trigonal RbFeMo₂O₈ (rubidium iron molybdate) (No. 147); MACE-MPA-0 (machine-learned potential) (remark: not the ground state); volume 19 Å3/atom
Ti2Nb2MoNi (P4mm); SOGGA; volume 15 Å3/atom
tetragonal Sc₄SiTe₃ (No. 139); DFT (PBEsol); volume 23 Å3/atom
monoclinic LiGaSTe (No. 9); r2SCAN meta-GGA; volume 25 Å3/atom
La2Cr2CSi2 (I4/mmm); DFT (PBEsol); volume 18 Å3/atom
tetragonal InAgGa₂S₄ (No. 87); DFT (PBEsol); volume 21 Å3/atom
Mo3CP (Cmcm); PET-OMat-S (machine-learned potential); volume 13 Å3/atom
K2NbCl2Br4 (C2/m); PET-MAD-S 1.6 (machine-learned potential); volume 30 Å3/atom
In2PSb (P21/m); DFT (PBEsol); volume 23 Å3/atom
zircon-type ScAsO4 (I41/amd); r2SCAN meta-GGA; volume 12 Å3/atom
orthorhombic ordered Ba₀.₅Sr₀.₅RuO₃ (No. 44); OFR2; volume 12 Å3/atom
monoclinic Cs₈Ag₃AuBi₄ (No. 12); PET-OMAD-S (machine-learned potential); volume 42 Å3/atom
tetragonal BaO (barium oxide) (No. 129); rev-vdW-DF2; volume 20 Å3/atom
triclinic InAlGaAs₂Sb (No. 1); r2SCAN+rVV10; volume 26 Å3/atom
monoclinic Y₄Ir₂Pd (No. 12); PET-OMat-S (machine-learned potential); volume 23 Å3/atom
monoclinic IrPt₂Al₄ (No. 12); HSE06 hybrid DFT; volume 15 Å3/atom
L12 FePt₃; r2SCAN meta-GGA; volume 15 Å3/atom [experiment: volume 14.42 Å³/atom (diffraction)]
monoclinic Ca₆Sc₂N₂BiSb₃ (No. 5); DFT (PBEsol); volume 24 Å3/atom
SrPtGa3 (I4mm); r2SCAN meta-GGA; volume 20 Å3/atom
hexagonal VIr₃ (No. 194); r2SCAN meta-GGA; volume 14 Å3/atom [experiment: VIr3 (Pm-3m): volume 13.83 Å³/atom (diffraction)]
monoclinic ScSb₅Se₃Te₆ (No. 8); MACE-MPA-0+D3(BJ) (machine-learned potential); volume 30 Å3/atom
cubic CaY₂O₄ (No. 227); DFT (PBEsol); volume 16 Å3/atom
Co5PdHfGe4 (Amm2); DFT (PBEsol); volume 13 Å3/atom
monoclinic Ti₃S₄Te₂ (No. 12); rVV10; volume 24 Å3/atom